Simulation summary

Formula; Symmetry; System; Theory; Remark; Result; experiment
Ni2AgSn; R-3m, No. 166; Cu_Ag defect, under +1.6% of biaxial strain in the (111) plane, 25% Cu; PBE; -; average DOS within approximately ±0.4 eV of the Fermi level 0.628 states/eV per atom; -
WNi; P4/mmm, No. 123; -; r²SCAN; -; "a 2.654 angstrom; lattice parameter c 3.729 angstrom; mass per unit volume 15.34 g/cm3; average nearest-neighbor distance ⟨dNN⟩ 2.645 angstrom; shortest interatomic distance d_min 2.645 angstrom"; -
Ni6MoSi6; P6/mmm; (10-11) surface, 7.4 Å film; PBE; -; work function 4.9 eV; -
Ir2ZnSi2; P-3m1, No. 164; Ge_Si defect, 25% Ge; PBE; -; "a 4.100 angstrom; lattice parameter c 5.279 angstrom; average distance from the impurity site to the 4 nearest atoms 2.491 angstrom; change in cell volume per atom 0.866 %"; -
CdI2-type MgI2; P-3m1; sheet, 1 layer; LDA; -; mh* (harmonic average over directions) 0.921 m₀; -
ordered In0.125Ga0.625Al0.25P0.75Sb0.25; Fmm2, No. 42; -; r²SCAN; -; average volume per atom 23 Å³/atom; -
rhombohedral LiNbO3(11-20) slab; R3c, No. 161; 10.3 Å film; HSE06@PBE; -; calculated Eg^dir 5.119 eV; bulk LiNbO3 (R3c): smallest direct gap = 4.12 eV (optical absorption)
AlAs(110) slab; -; 4.1 Å film; r²SCAN; -; conduction band minimum below the vacuum level 3.6 eV; AlAs (F-43m): electron affinity = 3.5 eV (approximate value)
AlGa3NAs3; Cm, No. 8; -; PBE; doubtful: the gap is so narrow that the bands may be inverted; electron effective mass m* 0.04 m₀; -
B1 PbSe; -; -; r²SCAN; -; "a 6.181 angstrom; mass per unit volume 8.050 g/cm3; average nearest-neighbor distance ⟨dNN⟩ 3.090 angstrom; average bond length from Pb to its 6 closest atoms 3.090 angstrom"; a = 6.15 Å (300 K), density = 8.15 g/cm³ (cubic)
Fe2PtPd(110) slab; Pmmm, No. 47; 6.5 Å film; PBEsol; -; "average DOS within approximately ±0.2 eV of the Fermi level 0.853 states/eV per atom; maximum atom-resolved spin moment 3.066 μB"; -
WSSe; P-3m1, No. 164; nanosheet, 1 layer; PBE+D3(BJ); -; energy of cleavage 0.6 J/m²; -